{"compound": "Ag3AuSe2", "space_group": "R32", "system": "(10-10) surface, 4.2 Å film", "measured": "bulk Ag3AuSe2 (I4132): band gap = 0.9 eV (powder, diffuse reflectance)", "method": "MS-B86bl", "calculated smallest direct gap [eV]": 1.438}
{"compound": "CdGaNO", "space_group": "Pca2₁", "method": "HSE06", "calculated smallest direct gap [eV]": 1.664}
{"compound": "CsK₄H₅", "space_group": "C2/m", "system": "(110) facet, 11.5 Å thick film", "method": "HSE06", "calculated smallest direct gap [eV]": 3.050}
{"compound": "BeGeSb₂", "space_group": "I-42d", "system": "(110) facet, 4.1 Å thick film", "method": "HSE06", "calculated smallest direct gap [eV]": 1.396}
{"compound": "CsRbPdSe₂", "space_group": "Imm2", "system": "(010) facet, 19.0 Å thick film", "method": "HSE06", "calculated smallest direct gap [eV]": 1.620}
{"compound": "InHBr", "space_group": "C2/m", "system": "(001) facet, 4.5 Å thick film", "method": "rev-vdW-DF2", "calculated smallest direct gap [eV]": 3.003}
{"compound": "InAl₄Sb₅", "space_group": "I-4", "system": "(100) facet, 19.7 Å thick film", "method": "HISS+SOC", "calculated smallest direct gap [eV]": 0.986}
{"compound": "Rh₂WO₆", "space_group": "P4₂/mnm", "method": "r²SCAN", "remark": "doubtful: the gap is so narrow that the bands may be crossed or inverted", "calculated smallest direct gap [eV]": 0.140}
{"compound": "BiSbSeTe₂", "space_group": "R3m", "system": "isolated sheet, 2 monolayers", "method": "HSE06", "calculated smallest direct gap [eV]": 1.005}
{"compound": "RbInPo", "space_group": "Cmcm", "system": "(001) facet, 5.5 Å thick film", "method": "HSEsol", "calculated smallest direct gap [eV]": 1.579}
{"compound": "Hf₅SSe₉", "space_group": "Cm", "system": "isolated sheet, number of layers: 1", "method": "HSE06+D3(BJ)", "calculated smallest direct gap [eV]": 1.486}
{"compound": "NaO₂Cl", "space_group": "C2/c", "system": "(100) facet, 8.7 Å thick film", "method": "GGA-PBEsol", "calculated smallest direct gap [eV]": 2.669}
{"compound": "BaSrCdAs2", "space_group": "Cmc21", "method": "r2SCAN+D3(BJ)-ATM", "calculated smallest direct gap [eV]": 1.010}
{"compound": "YHOSe", "space_group": "P2₁/m", "system": "(100) facet, 10.3 Å thick film", "method": "r2SCAN+D3(BJ)-ATM", "calculated smallest direct gap [eV]": 2.982}
{"compound": "CoSb2-type RhP₂", "system": "(100) facet, 10.6 Å thick film", "method": "optB88-vdW", "remark": "doubtful: the gap is so narrow that the bands may be crossed or inverted", "calculated smallest direct gap [eV]": 0.186}
{"compound": "BiSb₂GaSe₆", "space_group": "Cm", "system": "isolated sheet, number of layers: 1", "method": "HSEsol+SOC", "calculated smallest direct gap [eV]": 1.163}
{"compound": "Sn2STe", "space_group": "Pmc21", "system": "(010) surface, 13.8 Å film", "method": "r²SCAN", "remark": "doubtful: the cells may differ in a second way, such as a distortion that only some of them made, so their differences needn't come from the stated change", "calculated smallest direct gap [eV]": 0.683}
{"compound": "Fr2KAlCl6", "space_group": "Fm-3m", "system": "(110) surface, 11.2 Å film", "method": "HSE06", "calculated smallest direct gap [eV]": 5.137}
{"compound": "Ge2Si", "space_group": "P2/m", "method": "HSE12s", "calculated smallest direct gap [eV]": 1.069}
{"compound": "Sn₂Pt₂SSe₇", "space_group": "Cm", "system": "isolated sheet, number of layers: 1", "method": "HSE06", "calculated smallest direct gap [eV]": 1.766, "hole mass (harmonic mean over directions) [m_e]": 0.439}
{"compound": "Cd₂HgTe₃", "space_group": "Cc", "method": "HSE06", "calculated smallest direct gap [eV]": 0.948}
{"compound": "NaCaCoH₆", "space_group": "F-43m", "system": "(110) facet, 7.3 Å thick film", "method": "HSEsol", "calculated smallest direct gap [eV]": 4.251}
{"compound": "scheelite-type LiLuF₄", "system": "(001) facet, 10.5 Å thick film", "measured": "bulk LiLuF4 (scheelite, I41/a): band gap = 11.0 eV", "method": "HISS+SOC", "calculated smallest direct gap [eV]": 9.908}
{"compound": "MgSnN2", "space_group": "I-42d", "system": "(110) surface, 5.1 Å film", "measured": "bulk MgSnN2 (alloy, Fm-3m): band gap = 2.3 eV", "method": "HSE06", "calculated smallest direct gap [eV]": 1.642}
{"compound": "rock-salt KBr", "space_group": "Fm-3m", "system": "(001) facet, 13.1 Å thick film", "measured": "bulk KBr (rock salt, Fm-3m): band gap = 7.4 eV (mostly low-temperature values)", "method": "HSE06", "calculated smallest direct gap [eV]": 5.497}
{"compound": "Pb3Sn2Se5", "system": "(010) film, about 9 Å thick ({100} on the underlying cubic axes), with Ge for the outermost Sn", "method": "HSE12+SOC", "calculated smallest direct gap [eV]": 0.507}
{"compound": "MgZn3SSe3", "space_group": "P3m1", "system": "(11-20) surface, 4.0 Å film", "method": "HSE06", "calculated smallest direct gap [eV]": 3.926}
{"compound": "NaScS₂", "space_group": "R-3m", "method": "LDA", "calculated smallest direct gap [eV]": 2.281}
{"compound": "KIn₂ClBr₂", "space_group": "I4/mmm", "system": "(110) facet, 12.9 Å thick film", "method": "HLE16", "calculated smallest direct gap [eV]": 3.502}
{"compound": "SrMgSe₂", "space_group": "R-3m", "system": "(10-10) facet, 9.5 Å thick film", "method": "HSE06", "remark": "doubtful: the cells may differ in a second way, such as a distortion that only some of them made, so their differences needn't come from the stated change", "calculated smallest direct gap [eV]": 1.711}
{"compound": "Hg4ZnSe4Te", "space_group": "Imm2", "system": "(100) surface, 8.6 Å film", "method": "r²SCAN", "calculated smallest direct gap [eV]": 0.895}
{"compound": "Rb2MgClBr3", "space_group": "Immm", "system": "(100) surface, 5.0 Å film", "method": "r2SCAN+D3(BJ)", "calculated smallest direct gap [eV]": 4.867}